We ran HSEsol on a Ca2Ni3O8(110) slab (C2/m, no. 12) (film 5.0 angstroms in thickness) and found that its computed direct band gap is 1.944 eV.
We ran GGA-PBEsol on the (010) surface of MgZn2O3 (Cc) (9.6 Å film) and found that its computed direct band gap is 1.731 eV. Measurements on MgZn2O3 (alloy, P63mc) find a band gap of 3.99 eV (film, optical transmission).
When an ordered Hg0.2Zn0.8S0.6Te0.4(11-20) slab (R3m, no. 160) (film 6.1 angstroms in thickness) is calculated with HSE12, the computed direct band gap is 2.852 eV.
We ran HSE on the (010) surface of Cd4SSe3 (C2/m) (7.9 Å film) and found that its computed direct band gap is 0.900 eV.
We ran r²SCAN on a SnGeSi4(100) slab (I-4m2, no. 119) (slab thickness 8.0 Å, H-passivated) and found that its computed direct band gap is 1.100 eV.
We ran optB86b-vdW on MgCd3STe3 (P3m1) and found that its computed direct band gap is 0.753 eV.
We ran GGA-PBEsol on a Fr2AgAuCl6(100) slab (I4/mmm, no. 139) (film 14.5 angstroms in thickness) and found that its computed direct band gap is 1.008 eV.
We ran r2SCAN+D3(BJ) on InGaAs2 (Pmc21) and found that its computed direct band gap is 0.446 eV. Experiment gives Ga0.5In0.5As (alloy, F-43m) a band gap of 0.81 eV.
We ran HSE06+D3(BJ) on HfSnPtSe6 (R3, no. 146) and found that its computed direct band gap is 1.857 eV and its orientationally averaged effective hole mass (harmonic average) is 0.524 m₀.
When SbTeBr (P3m1, no. 156) is calculated with HSE12, the computed direct band gap is 1.438 eV and the orientationally averaged effective hole mass (harmonic average) is 0.673 m₀.
We ran HISS on a CsTeSe3(001) slab (P2_1/c, no. 14) (film 19.6 angstroms in thickness) and found that its computed direct band gap is 1.779 eV.
We ran HSE on a CaCu2GeS4(100) slab (I-42m, no. 121) (film 5.8 angstroms in thickness) and found that its computed direct band gap is 2.267 eV.
When CsLi2BiBr6 (R-3) is calculated with HISS, the computed direct band gap is 4.572 eV and the orientationally averaged effective hole mass (harmonic average) is 2.725 m₀.
When Rb2ZrBr6 (Fm-3m, no. 225) is calculated with HSE, the computed direct band gap is 3.930 eV.
We ran HSE on a Fr2TeS2(110) slab (Cmc2_1, no. 36) (film 12.8 angstroms in thickness) and found that its computed direct band gap is 2.464 eV.
We ran PBEsol+D3(BJ) on the (010) surface of CdZn2S3 (Cc) (5.9 Å film) and found that its computed direct band gap is 2.089 eV.
We ran HSE on a Mg2ZnN2(100) slab (C2/m, no. 12) (film 13.9 angstroms in thickness) and found that its computed direct band gap is 1.587 eV.
We ran HSE on CoVO4 (C2/m, no. 12) and found that its computed direct band gap is 3.463 eV.
We ran HSE12s on the (010) surface of MgCd4Se5 (Cm) (8.6 Å film) and found that its computed direct band gap is 2.538 eV.
We ran LDA on Rb2AgTaS4 (Fddd, no. 70) and found that its computed direct band gap is 2.475 eV.
We ran HSE on the (010) surface of BaScAuS3 (P21/m) (7.8 Å film) and found that its computed direct band gap is 2.915 eV.
We ran HSE06+D3 on TiS2 (P63mc) and found that its computed direct band gap is 1.128 eV.
We ran HSE on an AgCd2GaO4(100) slab (I-42m, no. 121) (film 12.8 angstroms in thickness) and found that its computed direct band gap is 1.430 eV.
When a RbNaCdO2(001) slab (C2/c, no. 15) (film 9.6 angstroms in thickness) is calculated with HSE, the computed direct band gap is 2.486 eV.